First-principles data

We ran GGA-PBE on wurtzite MgTe (P63mc) (+3% biaxial strain in the (10-10) plane) and found that its mean atomic volume is 35.5 Å3/atom. As measured, unstrained MgTe (P63mc) has a volume of 33.00 Å³/atom (diffraction).
We ran GGA-PBE on ScGa2AlN4 (Pm) and found that its calculated smallest valence-to-conduction band gap at the same k-point is 2.433 eV.
We ran MACE-MPA-0 (machine-learned potential) on Zn₆Te₅Se (P31m) and found that its elastic constant C44 is 18.19 GPa, its νH is 0.304, its longitudinal wave velocity of the polycrystalline aggregate is 3.771 km s⁻¹, its polycrystalline transverse sound velocity is 2.001 km s⁻¹ and its ΘD (elastic) is 217.3 K.
When HfTiO4 (P21/m) is calculated with r²SCAN, the calculated smallest valence-to-conduction band gap at the same k-point is 3.360 eV.
When InGa6AlN8 (Pm) is calculated with GGA-PBEsol, the shortest In–neighbor distance in the first coordination shell is 2.093 angstrom and the first-shell In bond distance (max.) is 2.136 angstrom.
When Ni₈Ge₅Si₃ (Pm) (shear strain of +4.5% between the [100] and [010] directions) is calculated with LDA, the average DOS within approximately ±0.4 eV of the Fermi level is 0.320 states/eV per atom.
We ran PET-MAD-S 1.6 (machine-learned potential) on YSc (P6̄m2) (+1.2% biaxial strain parallel to (0001)) (remark: without LO-TO splitting) and found that its highest optical phonon frequency at Γ is 168 1/cm.
When Cd₂Zn₃S₃Se₂ (R3m) (uniaxial strain ε = +3% along [0001]) is calculated with r²SCAN, the cell parameter a is 3.985 angstrom, the c-axis length is 51.09 angstrom, the crystal density is 4.787 g/cm3, the ⟨dNN⟩ is 2.409 angstrom, the shortest Cd–neighbor distance in the first coordination shell is 2.527 angstrom and the first-shell Cd bond distance (max.) is 2.678 angstrom.
When GaB₄N₃As₂ (Cm) is calculated with GFN1-xTB (tight binding) (remark: doubtful: it relaxed to a cell whose proportions differ from the given one's by over 8%), the mean atomic volume is 12.9 Å3/atom.
When YFe₅ (P6/mmm) is calculated with LDA, the net magnetization is 1.40 Bohr magnetons per atom.
We ran GGA-PBE on NaLiCu₂Te₂ (P3̄m1) and found that its mean atomic volume is 21.5 Å3/atom.
We ran AM05 on B1 ZrN and found that its average DOS within approximately ±0.2 eV of the Fermi level is 0.329 states/eV per atom and its mean Fermi speed is 10.27 10⁵ m/s.